SnSi2O6 (C222), using the TiSi2O6 cell parameters / DFT (LDA) / calculated direct gap E_g,dir 3.105 eV
HfTiO4 (P-421m) / PBE0 / calculated direct gap E_g,dir 4.756 eV
AuAlAsI (R3m) / SCAN / calculated direct gap E_g,dir 1.362 eV
In2GaAlN4 (P3m1) / HSEsol / calculated direct gap E_g,dir 1.541 eV
ideal β-cristobalite GeO2, using the TiO2 cell parameters / GLLB-SC / calculated direct gap E_g,dir 2.900 eV; vs lab value: unstrained GeO2 (rutile, P42/mnm): band gap = 4.68 eV (10 K, optical absorption)
β-BeO, +1% equibiaxial strain in (001) / GW (G0W0@PBE) / calculated direct gap E_g,dir 9.819 eV; vs lab value: unstrained BeO (wurtzite, P63mc): band gap = 10.6 eV
LiCuBr2 (Pmn21), using the LiCuCl2 cell parameters / DFT (PBE) / calculated direct gap E_g,dir 1.611 eV
CsPbBr3 (I4/mcm) / DFT (LDA) / calculated direct gap E_g,dir 1.546 eV